{"formula": "Ag2BiCu4O8", "sg": "I4/mmm", "case": "double counting: following, kelvin: 600", "xc": "r2SCAN+DMFT at 600 K, paramagnetic", "remark": "with its metals' d counts shifted unequally", "DMFT mass enhancement 1/Z": 1.48}
{"formula": "chalcopyrite CuAlS2", "sg": "I-42d, tetragonal", "xc": "r2SCAN+rVV10", "volume [A^3/atom]": 18, "lab value": "volume 18.57 Å³/atom (diffraction)"}
{"formula": "Sc6WC6", "sg": "R-3", "xc": "HSE06 hybrid DFT", "theoretical band gap [eV]": 0.0}
{"formula": "Ca3Hf2O7", "sg": "Cmc21", "xc": "HSEsol", "formation energy [eV/atom]": -3.5}
{"formula": "BaAlSiO4F", "sg": "P2_1/c, monoclinic", "xc": "r2SCAN meta-GGA", "theoretical band gap [eV]": 5.3}
{"formula": "wurtz-stannite Ag2CdGeS4", "xc": "r2SCAN meta-GGA", "volume [A^3/atom]": 23}
{"formula": "La2HgO2Te2", "sg": "P4_2/nmc, tetragonal", "case": "start: r²SCAN", "xc": "G0W0 from r2SCAN", "lowest direct E_g^QP (G0W0 from r2SCAN) [eV]": 2.53, "G₀W₀/r²SCAN gap difference E_g(direct) − E_g(fundamental) [eV]": 0.71}
{"formula": "ReIr4 (121)", "sg": "I4/m, tetragonal", "xc": "r2SCAN meta-GGA", "work function φ [eV]": 5.4}